First-principles data

## VC (space group P63/mmc), started as wurtzite
MS1 results
enthalpy of formation: -0.31 eV per atom
experiment: VC (Fm-3m): formation enthalpy = -100.9 kJ/mol, or -0.5229 eV/atom (298 K)

## CrAu3 (space group P63/mmc), spins up-up-down-down
PBEsol results
magnetization M: 0.00 μ_B/atom

## Co3Cu3Bi2 (space group Amm2)
WC results
DOS within ~0.2 eV of EF: 1.086 states/eV per atom
spin polarization around the Fermi energy: -62.47 %
maximum atom-resolved spin moment: 1.444 Bohr magnetons

## Hf4Ag3PdCu4 (space group Amm2)
HSE06 results
calculated energy gap: 0.00 eV

## LaCuOTe (space group P4/nmm)
HSE06 results
average electron effective mass: 0.37 m0

## ordered Mg0.5Cd0.5Te (space group Cm), Cm order with 54% unlike pairs
BEEF-vdW results
remark: doubtful: it includes the strain energy of another functional's geometry
energy difference ΔE with respect to the Pmc21 ordered configuration: 0.163 meV/atom

## Mn2AlB2 MAB phase (space group Cmmm), +1.2% biaxial strain in the (001) plane
HSE06 results
cell volume per atom: 9.0 A^3/atom
experiment: unstrained Mn2AlB2 (Cmmm): volume = 9.35 Å³/atom (diffraction)

## Bi2O3 (space group P-421c), +1% biaxial strain in the (001) plane
PET-OMAD-S (machine-learned potential) results
elastic strain energy: 0.612 meV/atom
average in-plane stress (tensile positive): 0.574 GPa